{"compound": "KTa(BO₃)₂", "space_group": "R-3", "method": "r2SCAN+rVV10", "density [g/cm³]": 4.59, "energy above competing phases [meV/atom]": 24, "cohesive energy [eV/atom]": 6.70}
{"compound": "SmNi₂Sb₂", "space_group": "P4/nmm", "method": "r²SCAN", "formation energy [eV/atom]": -0.66}
{"compound": "CsIr₂Si₂(001) surface", "space_group": "I4/mmm", "method": "r2SCAN+rVV10", "work function [eV]": 1.15}
{"compound": "AuVS₂", "space_group": "P-6m2", "method": "PBE", "volume [Å³/atom]": 17.0, "experiment": "AuVS2 (P63/mmc): volume 16.49 Å³/atom (diffraction)"}
{"compound": "rocksalt indium monoselenide(111) surface", "system": "alternative termination", "method": "r²SCAN", "surface energy [J/m2]": 0.11}
{"compound": "KZrTe₂(0001) surface", "space_group": "R-3m", "method": "r2SCAN+rVV10", "surface energy [J/m2]": 0.53}
{"compound": "Ge(111) surface with a mixed 1:1:1 As/CN/P termination", "method": "PBEsol", "remark": "counted from the hydrogen-terminated face", "added surface stress [N/m]": 2.38}
{"compound": "Ti(SO₃)(SO₄)", "space_group": "P3", "method": "G₀W₀@r2SCAN (without spin-orbit coupling, for such light atoms)", "calculated least direct gap by G0W0 with spin-orbit coupling [eV]": 4.58, "calculated excess of the least direct gap over the band gap by G0W0 with spin-orbit coupling [eV]": 0.03}
{"compound": "NdNiAl", "space_group": "P-62m", "method": "PBEsol", "volume [Å³/atom]": 18.7}
{"compound": "Hg₂PtCl₇", "space_group": "P-1", "method": "r2SCAN+rVV10", "volume [Å³/atom]": 25.1}
{"compound": "Sr in 1000 nm of Ga21In15N36, doped to 1e18 cm⁻³", "method": "HSE06 multiphonon and radiative capture in SRH statistics", "log10 of the SRH lifetime [s]": -8.97}
{"compound": "PbYCuS₃(001) surface", "space_group": "Pnma", "system": "against: CdTe", "method": "r2SCAN+rVV10", "semilocal ionisation energy [eV]": 4.20, "semilocal electron affinity [eV]": 2.36}
{"compound": "W₅Al₂C₄", "space_group": "R3m", "method": "r²SCAN", "volume [Å³/atom]": 12.0}
{"compound": "SrRh₂P₂", "space_group": "I4/mmm", "method": "PBE", "density [g/cm³]": 6.33, "energy above competing phases [meV/atom]": 44, "cohesive energy [eV/atom]": 4.96, "states at Fermi level [per eV per atom]": 0.63}
{"compound": "marcasite-type FeP2", "space_group": "Pnnm", "system": "(001) surface, no spin", "method": "r²SCAN", "surface energy [J/m2]": 2.00}
{"compound": "CeTaC2", "space_group": "Pmmn", "method": "r²SCAN", "remark": "the magnetic order is undecided", "largest atomic moment [μB]": 0.57, "magnetisation [T]": 0.13, "size of the spin polarisation at Fermi level [%]": 70}
{"compound": "Si, doped with 10^18.6 cm⁻³ B, grown at 1150 °C", "method": "HSE (25% exact exchange in Si, 33% in Ge) defect energies in mass action", "remark": "an upper limit", "log10 of the compensating charge per cm³": 12}
{"compound": "WS₂:Nb ([Nb] = 10^20.7 cm⁻³, growth temperature 900 °C, anion share 1)", "method": "HSE06 defect energies with mass action", "log10 of the holes per cm³": 20.70, "supersaturation [eV]": 0.245}
{"compound": "cobalt monoboride (CoB)", "space_group": "P6₃/mmc", "method": "r²SCAN", "magnetic moment [μB/atom]": 0.00}
{"compound": "Cs₂BiF₅", "space_group": "P-1", "method": "r²SCAN", "volume [Å³/atom]": 21.9}
{"compound": "LaRuP", "space_group": "P4/nmm", "method": "r2SCAN+rVV10", "density [g/cm³]": 6.93, "energy above competing phases [meV/atom]": 110, "cohesive energy [eV/atom]": 5.93, "states at Fermi level [per eV per atom]": 0.09}
{"compound": "Lu₃InS₆", "space_group": "R3", "method": "r²SCAN", "magnetic moment [μB/atom]": 0.00}
{"compound": "TcAlGe", "space_group": "C2/c", "method": "r²SCAN", "magnetic moment [μB/atom]": 0.00}
{"compound": "B4AsP3", "space_group": "P-43m", "system": "(100) surface", "method": "r²SCAN", "surface energy [J/m2]": 2.33}
{"compound": "crystal of GaAs with beryllium doping of 10^19.25 per cm³, thermally annealed at 550 °C following 550 °C growth at anion share 0.52 under hydrogen at 10^−1 bar", "method": "HSE (33% exact exchange) with charged-cell correction", "acceptor level [eV]": 0.0205}
{"compound": "pyrite-type NiSe2", "space_group": "Pa-3", "method": "r2SCAN+rVV10", "formation energy [eV/atom]": -0.35, "experiment": "formation enthalpy -115.5 kJ/mol (298.15 K, direct reaction calorimetry)"}
{"compound": "BaIr₂Sn₂(101) surface", "space_group": "P4/nmm", "method": "PBE", "surface energy [J/m2]": 0.82}
{"compound": "K₂Li₃InS₄", "space_group": "Ibam", "method": "r²SCAN", "magnetic moment [μB/atom]": 0.00}
{"compound": "TlGaCl4", "space_group": "I-42m", "method": "r2SCAN+rVV10", "calculated band gap [eV]": 4.62}
{"compound": "hafnium disilicide (HfSi₂)", "space_group": "Pmmn", "method": "r²SCAN", "volume [Å³/atom]": 16.3, "experiment": "HfSi2 (Cmcm): volume 16.23 Å³/atom (diffraction)"}
{"compound": "NiAs-type barium oxide", "method": "r²SCAN", "volume [Å³/atom]": 21.1}
{"compound": "PdAc₂O₄", "space_group": "I4/mmm", "method": "r²SCAN", "shear modulus [GPa]": 58, "Young's modulus [GPa]": 151}